Within PBEsol, GeNi6Si2 in P-6 is found to have an intrinsic resistivity at 300 K of 14.5 uOhm cm.

CSi3 in Pmn21 was studied in PBEsol (remark: doubtful), where its intrinsic resistivity at 300 K equals 75.5 uOhm cm.

Cu3Ru5 in Amm2 was studied in r²SCAN, where its intrinsic resistivity at 300 K equals 57.0 uOhm cm.

Within r²SCAN, CrB-type CaSi in Cmcm (-2% uniaxial strain along [100]) is found to have an intrinsic resistivity at 300 K of 31.6 uOhm cm. As measured, unstrained CaSi (CrB type, Cmcm) has a resistivity of 61.8 μΩ cm (300 K, four-point van der Pauw).

Pd2PtTi in Cmcm was studied in PBEsol, where its intrinsic resistivity at 300 K equals 27.3 uOhm cm.

Ba2Rh in P-3m1 was studied in r²SCAN, where its intrinsic resistivity at 300 K equals 50.7 uOhm cm.

SiTiW in Pmmn was studied in PBEsol, where its intrinsic resistivity at 300 K equals 58.0 uOhm cm.

N2YZr in P4/mmm was studied in PBEsol, where its intrinsic resistivity at 300 K equals 15.7 uOhm cm.